Computed values

Task: estimate the r²SCAN+SOC result for YbNi4Cd [F-43m, #216] ((111) plane strained biaxially by -3%).
Answer: average DOS within approximately ±0.2 eV of the Fermi level 2.745 states/eV per atom, E_strain 23.07 meV/atom and direction-averaged in-plane stress σip (positive for tension) -9.418 GPa

Q: What does DFT-PBEsol give for Al4As2PSb [I-4, #82]?
A: The K0 is 70 GPa.

Task: estimate the DFT-r2SCAN result for Pt3Se8 [R-3].
Answer: a-axis lattice constant 8.768 Å, lattice constant c 10.43 Å, D_calc 8.734 g/cm³, mean nearest-neighbour (NN) spacing 2.505 Å and average distance from Se to its 3 nearest neighbors 2.526 Å

Task: estimate the DFT-PBEsol result for CsRb2I3 [P-3m1].
Answer: softest optical mode frequency at q = 0 (negative if unstable) 36.15 1/cm, mean clamped-ion dielectric constant 2.874, direction-averaged n(0) 1.695 and Δn (ne − no) 0.003

Task: estimate the LDA (VWN) result for La2Y2O [P4/mmm, #123] (remark: doubtful: it includes the strain energy of another functional's geometry).
Answer: energy of mixing ΔE_mix (reference states: La4O and Y4O, both in space group Pm-3m) -19.38 meV/atom

Q: What does WC give for Cs6Au2IBr3 [C2, #5] (remark: doubtful)?
A: The direction-averaged hole mass mh (harmonic mean) is 1.775 m0.

Task: estimate the OFR2 result for TiVRhGa [F-43m, #216].
Answer: average DOS within approximately ±0.4 eV of the Fermi level 0.331 states/eV per atom, spin polarisation near the Fermi level -56.02 % and largest atomic spin magnetic moment 2.244 μB

Task: estimate the DFT-r2SCAN result for Ag2ZnSiS4 [Pmn21, #31].
Answer: electron band mass 0.23 m0

Task: estimate the DFT-r2SCAN result for AgSnF6 [P-1, #2] ((001) plane strained biaxially by +1.5%) (remark: doubtful: two programs disagree under PBEsol).
Answer: V/N 14.9 Å^3/atom
Experiment gives unstrained AgSnF6 (P-1) a volume of 14.73 Å³/atom (diffraction).

Task: estimate the r²SCAN+D3(BJ) result for K3VO8 [I-42m].
Answer: heat of formation -1.47 eV/atom

Task: estimate the vdW-DF3-opt2 result for W3VGeSi7 [P4mm].
Answer: average DOS within approximately ±0.4 eV of the Fermi level 0.240 states/eV per atom

Task: estimate the r²SCAN+SOC result for Sc2PBi [P63/mmc, #194] ((11-20) plane strained biaxially by +1%).
Answer: V/N 22.8 Å^3/atom

Task: estimate the DFT-r2SCAN result for WMoSn [I4/mmm] (+0.5% biaxial strain in the (001) plane) (remark: without LO-TO splitting).
Answer: maximum zone-center phonon frequency (no LO-TO splitting) 252 1/cm

Q: What does PBEsol+D3 give for CsLiTe [P-6m2, #187]?
A: The electron band mass is 0.27 m0.

Task: estimate the DFT-r2SCAN result for β-CuGaO2.
Answer: softest optical mode frequency at q = 0 (negative if unstable) 61.47 1/cm

Task: estimate the vdW-DF-C09 result for Cd2HgZnS4 [R3m] (+3% uniaxial strain along [1-100]).
Answer: V/N 24.0 Å^3/atom

Q: What does AM05 give for LiZrAsO5 [C2/c] (remark: doubtful)?
A: The direction-averaged hole mass mh (harmonic mean) is 0.723 m0.

Q: What does DFT-PBEsol give for CaNiIn2 [Cmcm, #63]?
A: The heat of formation is -0.41 eV/atom.

Q: What does DFT-PBEsol give for W2MnCo3Ga2 [I4mm, #107]?
A: The K0 is 235 GPa.

Q: What does HISS give for Ti6InGe [P-6m2]?
A: The computed VBM–CBM gap is 0.00 eV.

Q: What does revTPSS give for Al3N2As [P3m1]?
A: The V/N is 13.8 Å^3/atom.

Task: estimate the TASK result for AlBN2 [R3m, #160] (+1.5% [0001] uniaxial strain, lateral dimensions fixed).
Answer: computed VBM–CBM gap 4.01 eV

Q: What does MACE-MPA-0 (machine-learned potential) give for Si2SeS2 [Cc]?
A: The heat of formation is -0.31 eV/atom.

Task: estimate the r²SCAN+D3(BJ) result for KLaO2 [R-3m, #166].
Answer: V/N 18.3 Å^3/atom
Measurements on it find a volume of 18.49 Å³/atom (diffraction).